Q: What does GGA-PBE give for delafossite CuInO2(11-20) (slab thickness = 6.7 Å)?
A: The E_vac − E_CBM is 4.45 eV.

Task: estimate the HSEsol result for the (111) surface of diamond cubic Si (space group Fd-3m) (18.9 Å film, hydrogen-capped).
Answer: E_vac − E_CBM 3.70 eV

Task: estimate the PBE0@PBE result for matlockite-type BaFCl(100) (slab thickness = 4.3 Å).
Answer: E_vac − E_CBM 1.08 eV

Q: What does PBEsol+SOC give for an ultrathin sheet of AlGaPBr?
A: The E_vac − E_CBM is 4.95 eV.

Task: estimate the PBE0@PBE result for InAlN2(110) (space group I-42d) (slab thickness = 10.0 Å).
Answer: E_vac − E_CBM 3.74 eV

Task: estimate the HSE06@PBE result for HfSiC2(11-20) (space group P3m1) (slab thickness = 8.2 Å).
Answer: E_vac − E_CBM 2.87 eV

Q: What does r²SCAN give for Pb5SSe2Te2(11-20) (space group R3m) (slab thickness = 4.4 Å)?
A: The E_vac − E_CBM is 3.21 eV.

Task: estimate the LDA result for the (11-20) surface of YAlO3 (space group R-3c) (5.3 Å film).
Answer: E_vac − E_CBM 2.55 eV

Q: What does LDA give for Al2O3(11-20) (space group R3m) (slab thickness = 4.5 Å)?
A: The E_vac − E_CBM is 3.73 eV.
When Al2O3 (phase not stated) is measured, the electron affinity is 1.35 eV.

Q: What does GGA-PBE give for CdSnS3(11-20) (space group R-3) (slab thickness = 13.2 Å)?
A: The E_vac − E_CBM is 5.54 eV.

Task: estimate the r²SCAN result for InGaN2(110) (space group I-42d) (slab thickness = 6.8 Å).
Answer: E_vac − E_CBM 4.55 eV

Q: What does rev-vdW-DF2 give for In2GaAs3(100) (space group I-4m2) (slab thickness = 8.3 Å)?
A: The E_vac − E_CBM is 4.18 eV.

Q: What does r²SCAN give for alpha-Li2O(111) (slab thickness = 7.9 Å)?
A: The E_vac − E_CBM is 0.72 eV.

Q: What does HSE06@PBE give for Li2SiO3(110) (space group Cmc2_1) (slab thickness = 13.7 Å)?
A: The E_vac − E_CBM is 1.93 eV.

Task: estimate the PBE+D3(BJ) result for an ultrathin sheet of BiSbSe2Te (space group C2/m) (1-layer-thick film).
Answer: E_vac − E_CBM 4.67 eV

Task: estimate the HSE06@PBE result for CaCd2As2(11-20) (space group P-3m1) (slab thickness = 6.7 Å).
Answer: E_vac − E_CBM 4.01 eV

Q: What does HSE06@PBE give for an ultrathin sheet of Janus SnSSe (space group P3m1) (1-layer-thick film) (remark: doubtful)?
A: The E_vac − E_CBM is 4.83 eV.

Q: What does GGA-PBEsol give for Al3AsSb2(11-20) (space group P3m1) (slab thickness = 10.6 Å)?
A: The E_vac − E_CBM is 4.49 eV.

Task: estimate the LDA result for Cu2O(111) (space group Pn-3m) (slab thickness = 12.2 Å).
Answer: E_vac − E_CBM 4.24 eV
Experiment gives Cu2O (cuprite, Pn-3m) an electron affinity of 3.2 eV.

Q: What does PBE0@PBE give for the (110) surface of fluorite CdF2 (space group Fm-3m) (21.0 Å film)?
A: The E_vac − E_CBM is 3.68 eV.
Experiment gives CdF2 (fluorite, Fm-3m) an electron affinity of 4 eV (single crystal, photoemission yield).

Task: estimate the RPBE+D3(BJ) result for In2Al3P5(100) (space group Imm2) (slab thickness = 8.0 Å).
Answer: E_vac − E_CBM 4.06 eV

Task: estimate the PBE+D3(BJ) result for an ultrathin sheet of Sb4Se3Te3 (space group Pm) (2 layers thick) (remark: doubtful).
Answer: E_vac − E_CBM 4.20 eV

Task: estimate the GGA-PBEsol result for SnSiO4(100) (space group P-42_1m) (slab thickness = 9.1 Å).
Answer: E_vac − E_CBM 5.28 eV

Q: What does WC give for the (11-20) surface of BaPbSSe (space group R3m) (6.8 Å film)?
A: The E_vac − E_CBM is 2.57 eV.

Task: estimate the GGA-PBE result for As replacing Se in a sheet of Ga2SeS (substitution level 1/8).
Answer: E_vac − E_CBM 5.54 eV

Q: What does revPBE+D3(BJ) give for B3 AlP(110) (slab thickness = 15.6 Å)?
A: The E_vac − E_CBM is 4.35 eV.

Task: estimate the PBE0@PBE result for the (11-20) surface of LiGaS2 (space group P3m1) (3.8 Å film).
Answer: E_vac − E_CBM 2.66 eV

Q: What does r²SCAN give for MgZn3O4(010) (space group Cm) (slab thickness = 8.1 Å)?
A: The E_vac − E_CBM is 3.86 eV.

Task: estimate the HSE06@PBE result for the (110) surface of Cs2PdPt2Se4 (space group Fmmm) (5.7 Å film) (remark: doubtful: the cells may differ in a second way, such as a distortion that only some of them made, so their differences needn't come from the stated change).
Answer: E_vac − E_CBM 3.09 eV

Task: estimate the HSE06@PBE result for InGaAlP3(11-20) (space group P3m1) (slab thickness = 7.9 Å).
Answer: E_vac − E_CBM 3.89 eV

Q: What does PBE0@PBE give for a neutral Se vacancy (site 1 of 3) in a sheet of As2Se3 (calculated in a cell of 30 atoms) (remark: doubtful)?
A: The E_vac − E_CBM is 3.82 eV.

Q: What does r2SCAN+D3(BJ)-ATM give for a sheet of Bi3SbTe6 (space group Cm) (1 layer)?
A: The E_vac − E_CBM is 4.17 eV.